According to PBEsol, PbS3Ti (space group P4mm, No. 99) has a single-crystal elastic constant C44 of 10.13 GPa, a Hill-averaged Poisson ratio of 0.321, a polycrystalline P-wave velocity of 3.171 km s⁻¹, a transverse sound velocity v_t of the polycrystalline aggregate of 1.630 km s⁻¹ and a θ_D^el of 191.4 K.
According to SevenNet-l3i5 (machine-learned potential), Nb2ZrTiN4 (space group P4mm) has a single-crystal elastic constant C44 of 77.37 GPa, a Hill-averaged Poisson ratio of 0.317, a polycrystalline P-wave velocity of 7.115 km s⁻¹, a transverse sound velocity v_t of the polycrystalline aggregate of 3.683 km s⁻¹ and a θ_D^el of 551.6 K.
At the PBE level, BrLiO3 (space group R3m, No. 160) shows a single-crystal elastic constant C44 of 0.37 GPa.
Measurements on InN (P63mc) find a C44 of 55 GPa (film, grazing-incidence inelastic x-ray scattering). At the PBEsol level, wurtzite InN (space group P63mc) (+1.2% biaxial strain in the (0001) plane) shows a single-crystal elastic constant C44 of 50.27 GPa, an elastic strain energy of 3.128 meV/atom, a mean in-plane normal stress in the tension-positive convention of 2.921 GPa, a Hill-averaged Poisson ratio of 0.312, a polycrystalline P-wave velocity of 5.396 km s⁻¹ and a transverse sound velocity v_t of the polycrystalline aggregate of 2.818 km s⁻¹.
According to PET-OMAD-S (machine-learned potential), hexagonal K3Sb has a single-crystal elastic constant C44 of 4.50 GPa, a Hill-averaged Poisson ratio of 0.277, a polycrystalline P-wave velocity of 2.966 km s⁻¹, a transverse sound velocity v_t of the polycrystalline aggregate of 1.647 km s⁻¹ and a θ_D^el of 157.6 K.
According to GFN1-xTB (tight binding), AlAsIn2P2 (space group I-4m2, No. 119) has a single-crystal elastic constant C44 of 26.47 GPa, a Hill-averaged Poisson ratio of 0.345, a calculated Vickers hardness (empirical relation) of 3.431 GPa, a polycrystalline P-wave velocity of 4.669 km s⁻¹, a transverse sound velocity v_t of the polycrystalline aggregate of 2.273 km s⁻¹ and a θ_D^el of 260.9 K.
Experiment gives CsF (Fm-3m) at ambient pressure a Debye temperature of 245 K. Experiment gives CsF (NaCl structure, Fm-3m) at ambient pressure a C44 of 7.03 GPa (single crystal, 298 K, adiabatic, ultrasonic) and a Poisson's ratio of 0.323 (polycrystal, 298 K, Voigt-Reuss-Hill average of single-crystal constants, from single-crystal elastic constants). At the PBE level, NaCl-type CsF (pressurized to 2 GPa) shows a single-crystal elastic constant C44 of 7.08 GPa, a Hill-averaged Poisson ratio of 0.340, a polycrystalline P-wave velocity of 3.078 km s⁻¹, a transverse sound velocity v_t of the polycrystalline aggregate of 1.517 km s⁻¹ and a θ_D^el of 170.4 K.
At the PET-OMAD-S (machine-learned potential) level, AgMo3 (space group P4/mmm, No. 123) shows a single-crystal elastic constant C44 of 86.28 GPa, a Hill-averaged Poisson ratio of 0.371, a polycrystalline P-wave velocity of 5.124 km s⁻¹, a transverse sound velocity v_t of the polycrystalline aggregate of 2.323 km s⁻¹ and a θ_D^el of 311.1 K.
At the PBE level, CdAg (space group Pm-3m) shows a single-crystal elastic constant C44 of 47.33 GPa and a Hill-averaged Poisson ratio of 0.390.
At the PET-OMAD-S (machine-learned potential) level, BrF4K (space group I4/mcm, No. 140) shows a single-crystal elastic constant C44 of 9.53 GPa, a Hill-averaged Poisson ratio of 0.293, a polycrystalline P-wave velocity of 3.288 km s⁻¹, a transverse sound velocity v_t of the polycrystalline aggregate of 1.779 km s⁻¹ and a θ_D^el of 226.5 K.
As measured, SY (Fm-3m) has a C44 of 30 GPa, a Poisson's ratio of 0.284 (single crystal, isotropic average of ultrasonic single-crystal elastic constants), a longitudinal speed of sound of 5.79 km/s (from the elastic constants, on a single crystal) and a transverse speed of sound of 3181 m/s (NaCl type, polycrystal). At the PBEsol level, rocksalt SY (space group Fm-3m, No. 225) shows a single-crystal elastic constant C44 of 25.18 GPa, an orientationally averaged unscreened plasma frequency of 6.955 eV, a ρ_0λ averaged over transport directions of 9.698 10⁻¹⁶ Ω m², a Hill-averaged Poisson ratio of 0.294, a polycrystalline P-wave velocity of 5.876 km s⁻¹ and a transverse sound velocity v_t of the polycrystalline aggregate of 3.173 km s⁻¹.
Experiment gives AlNaSi (tetragonal anti-PbFCl type, P4/nmm) at ambient pressure a Debye temperature of 385 K (calorimetric, low-temperature heat capacity). At the PET-OMAD-S (machine-learned potential) level, AlNaSi (space group P4/nmm, No. 129) (pressurized to 2 GPa) shows a single-crystal elastic constant C44 of 21.13 GPa, a Hill-averaged Poisson ratio of 0.279, a polycrystalline P-wave velocity of 6.071 km s⁻¹, a transverse sound velocity v_t of the polycrystalline aggregate of 3.364 km s⁻¹ and a θ_D^el of 413.9 K.